Simulation summary

According to WC, the (110) surface of tetragonal Sc8 Y1 [#139] (film 13.8 angstroms in thickness) has a calculated energy gap of 0.00 eV.
According to r²SCAN, FrCdP [P4/nmm] has a calculated energy gap of 0.70 eV.
According to HSE, the (100) surface of tetragonal Co1 Mo1 Ni2 Si5 [#119] (film 7.5 angstroms in thickness) has a calculated energy gap of 0.00 eV.
At the r²SCAN0 level, monoclinic Al1 As1 Ga3 N2 P1 [#6] shows a calculated energy gap of 1.51 eV.
At the r²SCAN level, tetragonal ordered PbS0.5Se0.5 [#129] shows a calculated energy gap of 0.63 eV. As measured, PbS0.5Se0.5 (alloy, Fm-3m) has a band gap of 0.33 eV (300 K).
At the evGW0@r²SCAN level, Sn2Ge6SeS3Te4 [Pm] (remark: doubtful: the k-points may have missed a band edge, or a crossing of bands) shows a calculated energy gap of 0.28 eV.
At the r²SCAN level, MnFe5 [P1] shows a calculated energy gap of 0.00 eV.
According to r²SCAN, the (100) surface of tetragonal Au2 Ga1 La2 [#127] (film 7.9 angstroms in thickness) has a calculated energy gap of 0.00 eV.